At the vdW-DF-cx level, B1 V1 in Pnma, No. 62 shows a density of states within about 0.2 eV of the Fermi level of 0.262 states/eV per atom. According to BEEF-vdW, VHf2Se6 in P-31m has a volume of 25.8 Å³/atom. At the vdW-DF-C09 level, Nb1 S3 in Cmcm, No. 63 (remark: doubtful: it includes the strain energy of another functional's geometry) shows a formation energy of -1.22 eV/atom. At the r²SCAN level, Ag2 Cl5 F1 Tc1 in I4mm, No. 107 (same cell size and shape as K2TcFCl5) shows a mean distance to the nearest neighbour of 2.305 Å and a mean distance from the Ag site to its 12 nearest neighbours of 3.461 Å. According to r²SCAN+rVV10, As1 Be2 P3 Si2 in P1, No. 1 (ordered P1 structure with 58% unlike-atom pairs) has a hole mass (harmonic mean over directions) of 0.320 m_e. According to DFT-LDA, I3 Sb1 in C2/m, No. 12 has a calculated band gap of 1.83 eV. Experimentally, I3 Sb1 (R-3) has a band gap of 2.1 eV (single crystal, 295 K, optical absorption). At the GGA-PBEsol level, Al2 Mn3 Si1 in Cmmm, No. 65 (same cell size and shape as Mn3Al2Ge) shows a density of states within about 0.2 eV of the Fermi level of 0.563 states/eV per atom, a spin polarisation near the Fermi level of -41.31 %, a largest spin moment on one atom of 2.173 μB, a magnetocrystalline anisotropy (positive for an easy axis) of -0.089 meV/atom, a magnetocrystalline anisotropy per volume (positive for an easy axis) of -1.125 MJ/m³ and an orbital moment of the most magnetic element of 0.023 μB. At the r²SCAN level, C2 Nb1 Si1 Ti3 in Cmcm, No. 63 shows a calculated band gap of 0.00 eV. According to r²SCAN, Sr3Cu2Fe2O5S2 in I4/mmm (+2% biaxial strain in the (001) plane, other dimensions held) has a magnetic moment of 0.68 μB/atom. At the GGA-PBEsol level, B3 BeS ((111)-plane biaxial strain: -0.75%) shows an electron effective mass of 0.35 m_e. At the HSE level, Cu2 Hg1 S2 Se2 Sn1 in P1, No. 1 (at p = 4 GPa) shows a calculated smallest direct gap of 0.537 eV. At the r²SCAN level, Ni1 Si2 Sr1 in Cmcm, No. 63 shows a volume of 18.3 Å³/atom. According to SG4, N5 Ti1 V2 Zr2 in R3m, No. 160 (uniaxial strain ε = -1.5% along [0001]) has a volume of 9.9 Å³/atom. According to r²SCAN, Al4 As5 Bi1 In2 in P3m1, No. 156 (-2.25% (0001) biaxial strain, out-of-plane dimension fixed) has an energy relative to the unstrained cell of 13.55 meV/atom and a mean in-plane stress, positive in tension of -3.861 GPa. At the PET-MAD-S 1.6 (machine-learned potential) level, Hf4Ru5Zn in P4/mmm shows a formation energy of -0.72 eV/atom. According to r²SCAN, CsTcCl6 in R-3m has a lattice constant a of 6.697 Å, a lattice constant c of 18.36 Å, a density of 3.097 g/cm³ and a mean distance to the nearest neighbour of 2.490 Å. According to OFR2, As1 O2 Ti3 in P-3m1, No. 164 (same cell size and shape as Ti3PO2) has a density of states within about 0.2 eV of the Fermi level of 0.752 states/eV per atom. According to r²SCAN, Ta in Im-3m (+1% biaxial strain in the (111) plane, other dimensions held) has a density of states within about 0.2 eV of the Fermi level of 1.309 states/eV per atom, a mean Fermi velocity of 5.974 10⁵ m/s, an energy relative to the unstrained cell of 5.058 meV/atom and a mean in-plane stress, positive in tension of 4.224 GPa. At the GGA-PBEsol level, F10 Ge1 In2 Pb1 in C2, No. 5 shows a mean distance from the In site to its 6 nearest neighbours of 2.087 Å. At the SCAN+rVV10 level, Ge1 Ni1 in P213, No. 198 shows a volume of 12.4 Å³/atom. In the lab, Ge1 Ni1 (Pnma) shows a volume of 13.40 Å³/atom (diffraction). According to GGA-PBEsol, wurtzite CdO in P63mc (started as Cmc21) has a calculated band gap of 0.00 eV. Experimentally, CdO (Fm-3m) has a band gap of 0.8 eV. At the MACE-MPA-0 (machine-learned potential) level, Au2 Cu3 Ni1 Sn2 in Amm2, No. 38 shows a formation energy of -0.01 eV/atom. At the r²SCAN level, MgHf2Ni4Al in P-3m1 shows a volume of 14.5 Å³/atom. According to v2-sregTM, As2 Te1 Zn1 in R3m, No. 160 ((0001)-plane biaxial strain: +1%) has a hole mass (harmonic mean over directions) of 0.263 m_e. At the GFN1-xTB (tight binding) level, NbW2S5Te in Cm (-0.5% biaxial strain in the (010) plane) shows a volume of 17.1 Å³/atom. At the r²SCAN+rVV10 level, α-CTa2 in P-3m1 (at 2.5 GPa) shows a density of states within about 0.2 eV of the Fermi level of 0.222 states/eV per atom and a mean Fermi velocity of 5.030 10⁵ m/s. At the GGA-PBEsol level, Cu2 Pb1 S2 Te1 in Imm2, No. 44 (at p = 0.5 GPa) shows a lattice constant a of 3.890 Å, a lattice constant b of 13.42 Å, a lattice constant c of 5.211 Å, a density of 6.420 g/cm³, a mean distance to the nearest neighbour of 2.373 Å and a shortest distance from Cu to its first shell of neighbours of 2.195 Å. According to MS-B86bl, Ga1 Si3 Sr4 in Pmm2, No. 25 (uniaxial strain ε = -0.5% along [001]) has a calculated band gap of 0.00 eV. At the HSE level, In7 N2 P5 in I-4m2, No. 119 shows a calculated band gap of 0.47 eV. At the MS-PBEl level, Cs3 Se4 Ta1 in I-42m, No. 121 (at p = 1.5 GPa) shows an electron effective mass of 0.98 m_e. At the GGA-PBEsol level, Ge3 Si1 Ta4 Zr4 in Pm, No. 6 (remark: without LO-TO splitting) shows a highest zone-center phonon of 382 cm-1. At the r²SCAN level, Ca1 Ge4 O9 in C2, No. 5 ((010)-plane biaxial strain: -0.5%) shows an energy relative to the unstrained cell of 0.569 meV/atom and a mean in-plane stress, positive in tension of -1.182 GPa.